ordered GaAs₀.₅Sb₀.₅ in P3m1 / PET-MAD-S 1.6 (machine-learned potential) / volume per atom 25.9 Å³/atom
Sn₂ZnCdO₆ in R3, ordered R3 structure with 77% unlike-atom pairs / DFT (PBE) / volume per atom 12.5 Å³/atom
Sn₈AuPd in C222 / DFT (PBEsol) / volume per atom 24.2 Å³/atom
Ni7Au in P4/mmm, -1.5% biaxial strain in the (001) plane / EAM (force field) / volume per atom 11.5 Å³/atom
Au in Im-3m / MS2 / volume per atom 17.0 Å³/atom [measured: Au (Fm-3m): volume 16.88 Å³/atom (293 K, diffraction)]
Al3InAs4 in P-43m / r2SCAN+D3(BJ) / volume per atom 23.8 Å³/atom
diantimony triselenide (Sb₂Se₃) in C2/m, under 2 GPa / PBE+D3(BJ) / volume per atom 24.6 Å³/atom [measured: Sb2Se3 (Pnma) at ambient pressure: volume 27.09 Å³/atom (diffraction)]
FeNi in Pmmm / MACE-MPA-0 (machine-learned potential) / volume per atom 11.4 Å³/atom [measured: FeNi (P4/mmm): volume 11.49 Å³/atom (diffraction)]
Sc3C2Br in P-3m1 / DFT (PBEsol) / volume per atom 15.4 Å³/atom
Ni₃Co₃Fe₂ in P4mm, -0.75% uniaxial deformation along [110] / DFT (PBEsol) / volume per atom 10.5 Å³/atom
rock-salt hafnium(IV) carbide, under 20 GPa / MACE-MPA-0 (machine-learned potential) / volume per atom 11.8 Å³/atom
Al₄P₂AsSb in Pmm2, under 1.5 GPa / DFT (PBE) / volume per atom 23.1 Å³/atom
CuNa₃Br₄ in P4̄3m / DFT (r2SCAN) / volume per atom 31.2 Å³/atom
SrKCO₃F in P6̄m2, +2% isotropic strain within the (0001) plane / PET-OMat-S+D3(BJ) (machine-learned potential) / volume per atom 16.8 Å³/atom [measured: unstrained SrKCO3F (P-6m2): volume 16.07 Å³/atom (293 K, diffraction)]
hexagonal gallium mononitride, -1.5% uniaxial deformation along [0001] / DFT (r2SCAN) / volume per atom 11.3 Å³/atom [measured: unstrained GaN (P63mc): volume 11.52 Å³/atom (diffraction)]
WTiTaC₃ in Imm2 / MACE-MPA-0 (machine-learned potential) / volume per atom 10.6 Å³/atom